Simulation summary

r²SCAN gives NaLaCd2O4 (C2/c) a magnetic moment per atom of 0.00 μB per atom.

PBEsol predicts that hexagonal LaCdGa (P6_3mc) has a calculated band gap of 0.00 eV.

r²SCAN+rVV10 predicts that Cs2AlBS4 (Fddd) has a calculated band gap of 3.82 eV.

evGW0 predicts that hexagonal ZIS (P3m1) has a calculated band gap of 1.61 eV. Experiment gives ZnIn2S4 (hexagonal, P63mc) a band gap of 2.5 eV (powder, 300 K, UV-Vis diffuse reflectance).

HSE06 gives rhombohedral Be2P2Se6 (R-3) a calculated E_g^dir of 2.25 eV.

HSE06+D3 predicts that orthorhombic LiBeAs (Pnma) has a magnetic moment per atom of 0.00 μB per atom.

r²SCAN+D4 gives LuSCl (Pmmn) (temperature: 300) a phonon thermal conductivity κ_ph in the direction where it is highest, from the Boltzmann equation with r2SCAN at room temperature of 11.29 W m⁻¹ K⁻¹, an average lattice thermal conductivity κ_L at room temperature without isotope scattering (Boltzmann transport equation, r2SCAN) of 6.83 W m⁻¹ K⁻¹, a τ_4ph⁻¹/τ_tot⁻¹ for heat-carrying modes (r2SCAN-BTE, T = 300 K) of 16 % and a phonon mean free path at 50% cumulative lattice thermal conductivity at room temperature (BTE, r2SCAN) of 47.8 nm.

vdW-DF3-opt2 predicts that trigonal NaNb2Te4 (P3m1) has a magnetic moment per atom of 0.00 μB per atom.

PBEsol gives K3Ni2P2 (C2/m) an atomic volume of 23.3 Å³ per atom.

r²SCAN+D4 gives 2H-tungsten sulfoselenide a minimum energy spacing between the highest and second-highest valence bands near the band edge of 0.46 eV, a hole effective mass in the lightest direction of 0.70 mₑ, a hole effective mass in the heaviest direction of 0.88 mₑ, a vertical energy spacing from the valence band edge to the next band below of 0.90 eV and an average in-plane hole effective mass of 0.70 mₑ.

r²SCAN gives orthorhombic CuZn2Ga (Pnma) an atomic volume of 13.9 Å³ per atom.

r²SCAN+rVV10 gives Y3Zn11 (Immm) a largest principal plasma frequency of 5.14 eV and a range of the plasma energy ħω_p over all directions (highest minus lowest) of 1.65 eV.